Computed values

According to HSE06@PBE, monoclinic SnGeSi$_{2}$O$_{8}$ (No. 5) (biaxially strained by +2.4% in the (100) plane) has a calculated minimum direct band gap of 5.145 eV.

At the GFN1-xTB (tight binding) level, monoclinic ordered WSe$_{1.75}$Te$_{0.25}$ (No. 8) (+1.6% [010] uniaxial strain) shows a calculated minimum direct band gap of 1.442 eV.

According to r2SCAN+rVV10, rhombohedral ordered GaTe$_{0.5}$Se$_{0.5}$ (No. 160) has a calculated minimum direct band gap of 0.626 eV. Measurements on GaTe0.5Se0.5 (alloy, monoclinic, C2/m) find a band gap of 1.8 eV (nanostructure, photoluminescence).

At the HSE06@PBE level, GaAlBN3 (P3m1) shows a calculated minimum direct band gap of 4.576 eV.